Relaxed structures from a DFT study of Ca on Ge's site in GeO2 (P42/mnm)

They can include metastable forms and reference structures, such as a clean host or a free molecule. Learned potentials proposed many of the starting structures, and made any amorphous part.

A periodic cell (CaGe31O64, charge -1, net moment 1 μB), relaxed in HSE06:
96
Lattice="0 8.8233 -5.7402 8.8233 0 -5.7402 -8.8233 0 -5.7402" pbc="T T T"
O 0.93 7.891 -15.54
O -1.373 7.452 -14.342
O 0.853 3.563 -12.925
O -0.859 5.262 -12.911
Ge -2.207 6.618 -12.915
Ge 2.212 6.611 -12.911
O -3.563 7.965 -12.91
O 0.857 7.965 -12.879
O 5.26 7.97 -12.925
O -1.335 3.031 -11.483
Ge 0 4.399 -11.482
O -3.064 5.76 -11.483
O 1.359 5.75 -11.482
O -5.795 7.491 -11.482
O -1.359 7.466 -11.483
O 3.072 7.465 -11.483
O -3.556 3.556 -10.055
O -5.267 5.268 -10.055
O -0.859 5.262 -10.055
Ge -2.207 6.618 -10.05
Ge 2.213 6.611 -10.053
O -3.564 7.965 -10.055
O 0.858 7.965 -10.086
Ge -2.201 2.201 -10.017
Ge 2.244 2.246 -10.049
O 0.852 3.562 -10.041
O 5.266 3.557 -10.037
O 3.558 5.267 -10.037
Ge -6.621 6.621 -10.017
Ge 6.578 6.58 -10.05
O 5.26 7.971 -10.04
O -0.93 0.931 -9.803
Ge -0.001 0.002 -8.569
O -3.116 1.385 -8.584
O 1.372 1.372 -8.602
O 5.707 1.385 -8.64
O -5.752 3.073 -8.623
O -1.386 3.118 -8.584
O 3.072 3.074 -8.603
O 7.438 3.116 -8.64
Ge -4.412 4.412 -8.612
Ge 0 4.412 -8.613
Ge 4.411 4.412 -8.613
O -7.438 5.707 -8.584
O 1.386 5.705 -8.641
O -3.072 5.751 -8.622
O 5.751 5.751 -8.602
O -5.708 7.439 -8.584
O 3.116 7.439 -8.641
O -1.374 7.453 -8.623
O 0.929 7.891 -7.424
O -5.261 0.854 -7.185
O 3.562 0.86 -7.17
Ge -6.579 2.245 -7.176
Ge -2.213 2.213 -7.171
Ge 2.205 2.206 -7.175
Ge 6.621 2.202 -7.207
O -3.558 3.557 -7.188
O 0.858 3.562 -7.17
O 5.267 3.556 -7.17
O -5.266 5.267 -7.188
O -0.852 5.262 -7.184
O 3.556 5.268 -7.17
Ge -2.244 6.579 -7.176
Ge 2.201 6.622 -7.208
O -0.858 0.859 -7.139
Ge -4.425 0.001 -5.742
Ge 0 0 -5.742
Ge 4.424 0 -5.742
O 5.792 1.334 -5.742
O -3.073 1.359 -5.742
O 1.358 1.359 -5.742
O -7.335 1.49 -5.743
O -5.699 3.126 -5.742
O -1.36 3.074 -5.742
O 3.063 3.064 -5.742
Ge -4.412 4.412 -5.742
Ge -0.001 4.425 -5.743
Ge 4.411 4.412 -5.742
O -3.124 5.698 -5.742
O 1.334 5.793 -5.742
O -1.49 7.336 -5.742
Ca 0.003 8.821 -5.742
O -5.261 0.854 -4.3
O -0.858 0.859 -4.346
O 3.562 0.86 -4.315
Ge -2.213 2.213 -4.314
Ge 2.205 2.206 -4.31
O 0.858 3.562 -4.314
O -0.854 5.261 -4.3
Ge -4.412 0 -2.872
Ge 0 -0.001 -2.916
Ge 4.411 0 -2.872
O 1.371 1.372 -2.883
Ge 0 4.412 -2.872
O -0.931 0.931 -1.683

A periodic cell (CaGe31O64, charge -1, net moment 1 μB), relaxed in DD-RSH-CAM:
96
Lattice="0 8.8233 -5.7402 8.8233 0 -5.7402 -8.8233 0 -5.7402" pbc="T T T"
O 0.938 7.883 -15.503
O -1.345 7.453 -14.348
O 0.854 3.571 -12.932
O -0.85 5.261 -12.917
Ge -2.198 6.616 -12.916
Ge 2.207 6.616 -12.92
O -3.558 7.967 -12.91
O 0.829 7.994 -12.883
O 5.252 7.969 -12.932
O -1.334 3.024 -11.484
Ge -0.002 4.393 -11.486
Ge 4.399 4.425 -11.48
O -3.054 5.755 -11.486
O 1.358 5.761 -11.493
O -5.797 7.479 -11.469
O -1.361 7.459 -11.482
O 3.062 7.466 -11.493
Ge 0.001 8.822 -11.451
Ge 2.246 2.256 -10.059
O -3.55 3.55 -10.057
O -5.229 5.229 -10.062
O -0.854 5.252 -10.059
Ge 2.213 6.61 -10.056
Ge 6.567 6.577 -10.059
O -3.569 7.961 -10.058
O 0.858 7.965 -10.076
Ge -2.201 2.201 -10.011
O 0.849 3.563 -10.041
O 5.252 3.571 -10.035
O 3.555 5.269 -10.037
Ge -6.513 6.513 -10.04
Ge -2.202 6.61 -10.05
O 5.26 7.973 -10.041
O -0.935 0.936 -9.784
O 1.37 1.345 -8.608
O -3.117 1.393 -8.574
O 5.705 1.394 -8.647
O -5.743 3.07 -8.621
O -1.393 3.117 -8.574
O 3.06 3.063 -8.605
O 7.43 3.118 -8.647
Ge -4.392 4.392 -8.604
Ge 0.001 4.412 -8.613
Ge 4.407 4.417 -8.613
O -7.448 5.738 -8.614
O -3.069 5.743 -8.621
O 1.387 5.709 -8.644
O 5.761 5.763 -8.605
O -5.737 7.447 -8.614
O -1.381 7.436 -8.63
O 3.114 7.437 -8.644
Ge 0.004 8.819 -8.641
Ge 4.411 8.822 -8.613
Ge -0.09 0.09 -8.491
O 0.921 7.901 -7.404
O -5.257 0.841 -7.182
O 3.563 0.851 -7.177
Ge -6.581 2.236 -7.179
Ge -2.24 2.24 -7.162
Ge 2.208 2.198 -7.176
Ge 6.636 2.188 -7.213
O -3.566 3.565 -7.178
O 0.856 3.557 -7.17
O 5.271 3.552 -7.184
O -5.269 5.269 -7.203
O -0.84 5.257 -7.182
O 3.561 5.262 -7.169
Ge -2.236 6.581 -7.179
Ge 2.182 6.641 -7.22
O -0.886 0.886 -7.084
Ca 8.773 0.05 -5.761
Ge 4.438 4.385 -5.765
Ge -4.418 0.005 -5.742
Ge 4.431 0.003 -5.746
O 5.8 1.334 -5.744
O -3.081 1.374 -5.735
O 1.365 1.36 -5.741
O -7.318 1.485 -5.737
O -5.703 3.132 -5.749
O -1.374 3.082 -5.735
O 3.068 3.055 -5.746
Ge -0.005 4.418 -5.742
O -3.132 5.703 -5.749
O 1.345 5.796 -5.729
O -1.486 7.318 -5.737
O -5.264 0.847 -4.301
O -0.855 0.855 -4.337
O 3.571 0.854 -4.319
Ge -2.22 2.22 -4.31
Ge 2.213 2.201 -4.309
O 0.862 3.569 -4.318
O -0.847 5.264 -4.301
Ge -4.4 0.01 -2.879
O 1.388 1.381 -2.889
Ge -0.01 4.4 -2.879
O -0.933 0.933 -1.703

A periodic cell (CaGe31O64, charge -2), relaxed in DD-RSH-CAM with forces of up to 0.14 eV/Å left:
96
Lattice="0 8.8233 -5.7402 8.8233 0 -5.7402 -8.8233 0 -5.7402" pbc="T T T"
O 0.927 7.894 -15.533
O -1.385 7.441 -14.335
O 0.847 3.567 -12.924
O -0.857 5.257 -12.91
Ge -2.207 6.617 -12.917
Ge 2.213 6.61 -12.912
O -3.568 7.966 -12.909
O 0.853 7.969 -12.876
O 5.256 7.976 -12.924
O -1.339 3.03 -11.483
Ge -0.005 4.394 -11.482
O -3.06 5.763 -11.483
O 1.362 5.753 -11.482
O -5.796 7.487 -11.483
O -1.365 7.46 -11.483
O 3.07 7.462 -11.483
Ge -4.43 8.819 -11.483
O -3.558 3.557 -10.055
O -5.266 5.267 -10.055
O -0.857 5.257 -10.056
Ge 2.213 6.61 -10.053
O -3.568 7.966 -10.056
O 0.853 7.97 -10.089
Ge -2.185 2.185 -10.012
Ge 2.243 2.244 -10.048
O 0.847 3.567 -10.041
O 5.262 3.561 -10.037
O 3.561 5.263 -10.037
Ge -6.639 6.638 -10.012
Ge -2.207 6.617 -10.048
Ge 6.58 6.581 -10.049
O 5.256 7.976 -10.041
O -0.928 0.929 -9.795
Ge -0.001 0 -8.58
O -3.115 1.388 -8.579
O 1.383 1.383 -8.595
O 5.708 1.388 -8.646
O -5.751 3.074 -8.621
O -1.388 3.116 -8.579
O 3.072 3.074 -8.604
O 7.435 3.116 -8.646
Ge -4.412 4.412 -8.614
Ge 0 4.412 -8.613
Ge 4.412 4.412 -8.611
O -7.435 5.707 -8.579
O 1.389 5.707 -8.646
O -3.073 5.751 -8.621
O 5.751 5.751 -8.604
O -5.709 7.436 -8.579
O -1.385 7.441 -8.63
O 3.115 7.436 -8.646
O 0.927 7.893 -7.432
O -5.257 0.849 -7.184
O 3.567 0.858 -7.169
Ge -6.581 2.244 -7.177
Ge -2.214 2.214 -7.172
Ge 2.206 2.207 -7.177
Ge 6.638 2.185 -7.212
O -3.562 3.561 -7.188
O 0.857 3.567 -7.169
O 5.265 3.557 -7.17
O -5.262 5.263 -7.188
O -0.847 5.258 -7.184
O 3.557 5.267 -7.17
Ge -2.243 6.581 -7.176
Ge 2.185 6.638 -7.213
O -0.854 0.855 -7.136
Ge 0 0 -5.742
Ge 4.429 0.005 -5.742
O 5.794 1.338 -5.742
O -3.071 1.362 -5.742
O 1.364 1.364 -5.742
O -7.319 1.504 -5.742
O -5.697 3.129 -5.742
O -1.363 3.071 -5.743
O 3.059 3.061 -5.742
Ge -4.412 4.412 -5.742
Ge 0.004 4.43 -5.742
Ge 4.411 4.412 -5.742
O -3.127 5.695 -5.742
O 1.338 5.795 -5.742
O -1.505 7.321 -5.742
Ca 0.002 8.822 -5.742
O -5.257 0.848 -4.301
O -0.854 0.855 -4.349
O 3.567 0.858 -4.316
Ge -2.214 2.214 -4.313
Ge 2.206 2.207 -4.308
O 0.856 3.567 -4.316
O -0.848 5.258 -4.301
Ge -4.412 0.001 -2.872
Ge -0.001 0.001 -2.905
Ge 4.411 0.001 -2.872
O 1.383 1.383 -2.889
Ge 0 4.412 -2.872
O -0.928 0.929 -1.69

A periodic cell (CaGe31O64, charge -1, net moment 1 μB), relaxed in DD-RSH-CAM with forces of up to 0.14 eV/Å left:
96
Lattice="0 8.8233 -5.7402 8.8233 0 -5.7402 -8.8233 0 -5.7402" pbc="T T T"
O 0.939 7.884 -15.519
O -1.37 7.481 -14.348
Ge 0.091 8.733 -14.234
O 0.84 3.568 -12.922
O -0.857 5.268 -12.911
Ge -2.208 6.627 -12.916
Ge 2.239 6.584 -12.901
O -3.565 7.972 -12.917
O 5.255 7.983 -12.922
O 0.885 7.938 -12.825
O 1.486 1.511 -11.478
O -1.346 3.031 -11.469
Ge 0.004 4.407 -11.482
O 1.374 5.743 -11.476
O -3.069 5.77 -11.486
O 7.313 7.338 -11.478
O 3.08 7.45 -11.476
O -5.801 7.491 -11.486
O -1.364 7.464 -11.482
Ge -4.429 8.822 -11.487
Ge 4.417 8.819 -11.482
Ge 2.255 2.247 -10.057
O -3.597 3.597 -10.061
O -5.274 5.275 -10.058
O -0.862 5.257 -10.057
Ge 2.218 6.606 -10.051
Ge 6.576 6.569 -10.058
O -3.572 7.97 -10.059
O 0.854 7.969 -10.08
Ge -2.313 2.313 -10.042
O 0.847 3.562 -10.043
O 5.269 3.554 -10.037
O 3.571 5.253 -10.038
Ge -6.621 6.621 -10.011
Ge -2.214 6.622 -10.049
O 5.261 7.976 -10.043
O -0.938 0.937 -9.772
O -3.085 1.377 -8.618
O 1.342 1.369 -8.608
O 5.712 1.387 -8.645
O -5.754 3.083 -8.623
O -1.378 3.086 -8.618
O 3.064 3.061 -8.605
O 7.436 3.112 -8.644
Ge -4.433 4.433 -8.602
Ge 0.011 4.422 -8.62
Ge 4.417 4.407 -8.616
O -7.43 5.706 -8.573
O 1.395 5.703 -8.649
O -3.082 5.754 -8.623
O 5.763 5.76 -8.605
O -5.706 7.431 -8.574
O -1.388 7.444 -8.629
O 3.12 7.429 -8.649
Ge 4.401 8.813 -8.62
O 0.936 7.886 -7.453
O -5.253 0.853 -7.193
O 3.555 0.857 -7.17
Ge -6.588 2.245 -7.18
Ge -2.204 2.204 -7.182
Ge 2.197 2.208 -7.177
Ge 6.644 2.179 -7.218
O -3.553 3.553 -7.204
O 0.851 3.564 -7.176
O 5.263 3.561 -7.169
O -5.257 5.257 -7.175
O -0.853 5.253 -7.193
O 3.553 5.271 -7.186
Ge -2.244 6.588 -7.179
Ge 2.19 6.633 -7.217
O -0.828 0.828 -7.146
O -3.062 1.358 -5.755
O -1.358 3.062 -5.755
Ge 4.385 4.438 -5.765
Ca 0.061 8.763 -5.76
Ge -0.001 0.001 -5.712
O 5.792 1.347 -5.729
O 1.36 1.364 -5.741
O -5.691 3.119 -5.748
O 3.053 3.069 -5.746
Ge -4.398 4.398 -5.74
Ge 0.001 4.429 -5.747
O -3.119 5.69 -5.748
O 1.333 5.801 -5.745
O -5.261 0.849 -4.303
O -0.857 0.858 -4.338
O 3.567 0.862 -4.317
Ge -2.211 2.211 -4.318
Ge 2.201 2.214 -4.308
O 0.853 3.572 -4.319
O -0.849 5.261 -4.303
Ge -4.412 0.002 -2.873
Ge -0.005 0.005 -2.902
O 1.379 1.387 -2.888
Ge -0.002 4.412 -2.873
O -0.92 0.92 -1.663

A periodic cell (CaGe31O64, net moment 2 μB), relaxed in DD-RSH-CAM:
96
Lattice="0 8.8233 -5.7402 8.8233 0 -5.7402 -8.8233 0 -5.7402" pbc="T T T"
O 0.93 7.894 -15.55
O -1.368 7.475 -14.35
Ge 0.094 8.73 -14.239
O 0.841 3.564 -12.92
O -0.853 5.263 -12.908
Ge -2.203 6.619 -12.915
Ge 2.237 6.586 -12.899
O -3.564 7.968 -12.916
O 5.259 7.982 -12.92
O 0.889 7.934 -12.834
O -1.34 3.022 -11.466
Ge 0.006 4.407 -11.477
O -3.063 5.761 -11.482
O 1.369 5.752 -11.464
O -5.803 7.485 -11.499
O -1.362 7.463 -11.483
O 3.071 7.455 -11.464
Ge 4.416 8.817 -11.477
Ge 2.257 2.241 -10.055
O -5.272 5.272 -10.058
Ge 6.583 6.567 -10.055
O -3.561 7.971 -10.057
O 0.829 7.994 -10.071
Ge -2.309 2.309 -10.039
O -3.591 3.591 -10.047
O 0.852 3.566 -10.034
O 5.263 3.56 -10.047
O -0.856 5.26 -10.049
O 3.564 5.26 -10.02
Ge -6.626 6.626 -10.005
Ge -2.205 6.621 -10.05
Ge 2.211 6.612 -10.042
O 5.257 7.971 -10.034
O -0.946 0.946 -9.745
O -3.087 1.379 -8.613
O 1.349 1.368 -8.61
O 5.709 1.391 -8.649
O -5.767 3.072 -8.621
O -1.38 3.088 -8.613
O 3.071 3.058 -8.604
O 7.432 3.115 -8.649
Ge -4.436 4.436 -8.6
Ge 0 4.412 -8.612
Ge 4.436 4.388 -8.625
O -7.433 5.709 -8.576
O 1.38 5.736 -8.612
O -3.072 5.767 -8.621
O 5.766 5.752 -8.604
O -5.709 7.433 -8.576
O 3.087 7.444 -8.612
O -1.35 7.456 -8.615
O 0.946 7.878 -7.482
O -0.83 0.83 -7.154
O -5.258 0.854 -7.191
O 3.56 0.853 -7.168
Ge -2.212 2.212 -7.183
Ge 2.204 2.203 -7.175
Ge 6.625 2.198 -7.22
Ge -6.584 2.258 -7.17
O -3.565 3.564 -7.205
O 0.855 3.564 -7.175
O 5.271 3.552 -7.167
O 3.59 5.234 -7.177
O -5.264 5.264 -7.177
O -0.853 5.259 -7.191
Ge 2.309 6.514 -7.186
Ge -2.258 6.584 -7.17
O -3.072 1.37 -5.76
O -1.37 3.072 -5.761
O 1.338 5.802 -5.759
Ge -4.417 0.007 -5.748
Ge 0 0 -5.742
O 5.801 1.34 -5.726
O 1.361 1.361 -5.742
O -7.333 1.492 -5.742
O -5.698 3.127 -5.742
O 3.062 3.063 -5.742
Ge -4.412 4.412 -5.742
Ge -0.007 4.417 -5.748
Ge 4.412 4.412 -5.742
O -3.126 5.697 -5.742
O -1.492 7.333 -5.742
Ca 0.002 8.822 -5.743
O -0.89 0.89 -4.391
O -5.26 0.842 -4.305
O 3.563 0.856 -4.309
Ge -2.238 2.238 -4.326
Ge 2.202 2.205 -4.31
O 0.852 3.561 -4.317
O -0.842 5.26 -4.305
Ge -0.095 0.095 -2.986
Ge -4.412 0 -2.872
Ge 4.411 0 -2.872
O 1.367 1.349 -2.874
Ge 0 4.412 -2.872
O -0.93 0.93 -1.674
